First-principles data

When LaNiCuSi$_2$ (I-4m2, #119) is calculated with rev-vdW-DF2, the theoretical band gap is 0.0 eV.
We ran HSE06 on the (001) IrPt surface (I4$_1$/amd, #141) (11.6 Å film) and found that its theoretical band gap is 0.0 eV.
We ran WC on the (110) surface of K2GeF6 (Fm-3m) (5.8 Å film) and found that its theoretical band gap is 6.6 eV.
When the (100) TiNbSb surface (P4/nmm, #129) (8.8 Å film) is calculated with PBEsol, the theoretical band gap is 0.0 eV.
We ran HSE06 on the (001) Pt$_7$Ag$_5$ surface (C2/m, #12) (13.7 Å film) and found that its theoretical band gap is 0.0 eV.
When the (110) Pt$_3$CuAl$_2$ surface (P4/mmm, #123) (4.0 Å film) is calculated with TASK, the theoretical band gap is 0.0 eV.
We ran HSE06 on the (11-20) MgTi$_2$C surface (R-3m, #166) (6.1 Å film) and found that its theoretical band gap is 0.0 eV.
We ran HSE06 on the (110) CaY$_4$Rh$_5$ surface (P4/mmm, #123) (7.2 Å film) and found that its theoretical band gap is 0.0 eV.
We ran PBEsol on a (110) film of Ni4Zn (about 12 Å thick ({210} on the underlying cubic axes), with Cu for the outermost Ni) and found that its theoretical band gap is 0.0 eV.
When Cs$_2$NbSeCl$_5$ (I4mm, #107) is calculated with HSE06, the theoretical band gap is 2.8 eV.
We ran HSE06+D3(BJ) on HfZrTiTe$_4$Se$_2$ (Cm, #8) and found that its theoretical band gap is 0.0 eV.
When a sheet of SnS (Cmc21) (1 layer) is calculated with OFR2, the theoretical band gap is 1.7 eV. In experiments on SnS (orthorhombic monolayer, Pnma), the optical gap is 1.4 eV (monolayer, UV-visible absorption).